Q: What does OFR2 give for NbCo7 [Fm-3m]?
A: The net spin moment is 1.13 μB per atom.

Task: estimate the DFT (LDA) result for Al4Cr3 [#139] ((001)-plane biaxial strain: -2.4%).
Answer: net spin moment 0.25 μB per atom

Q: What does LDA (VWN) give for PbCoIrMn [#216]?
A: The net spin moment is 1.26 μB per atom.

Experimentally, HfCo2Sn (Fm-3m) has a saturation moment per atom of 0.5025 μB (polycrystal, SQUID magnetometry).
Q: What does rSCAN give for Heusler HfCo2Sn [Fm-3m]?
A: The net spin moment is 0.50 μB per atom.

Task: estimate the DFT-PBEsol result for MnFe [Cmmm] (+1.2% biaxial strain in the (010) plane) (remark: doubtful).
Answer: net spin moment 0.01 μB per atom

Q: What does DFT-r2SCAN give for GaFeNi2N [#123]?
A: The net spin moment is 0.44 μB per atom.

Task: estimate the DFT-PBEsol result for CrCs2Br6 [#225].
Answer: net spin moment 0.23 μB per atom

Q: What does DFT-HSE06 give for Ca2Cu2Cr2TeS5 [Pm]?
A: The net spin moment is 0.50 μB per atom.

Task: estimate the DFT-HSE06 result for RhCoRu2Ni2 [Cm] (at 4 GPa) (remark: doubtful: the run may have ended in a false, metastable or unconverged electronic or spin state).
Answer: net spin moment 1.09 μB per atom

Task: estimate the HSE06+D3(BJ) result for C30H15IN9 [#1] (at p = 3 GPa) (remark: doubtful: a missing or small moment may come from starting with too little spin, or none).
Answer: net spin moment 0.00 μB per atom

Task: estimate the rMS-RPBEl result for PtRhMnTa [#47] (moments aligned ↑↑↓).
Answer: net spin moment 0.24 μB per atom

Task: estimate the DFT (LDA) result for Pb4Fe [#124].
Answer: net spin moment 0.34 μB per atom

Q: What does BEEF-vdW give for Mn2Se3 [#167]?
A: The net spin moment is 0.00 μB per atom.

Task: estimate the DFT-r2SCAN result for Al8AgNi6Co [#65].
Answer: net spin moment 0.06 μB per atom

Task: estimate the rVV10 result for Pd8Cr [#139] (AFM, alternating (101) planes).
Answer: net spin moment 0.00 μB per atom

Q: What does DFT-r2SCAN give for hexagonal tricobalt nitride ((10-10)-plane biaxial strain: +1.6%)?
A: The net spin moment is 0.94 μB per atom.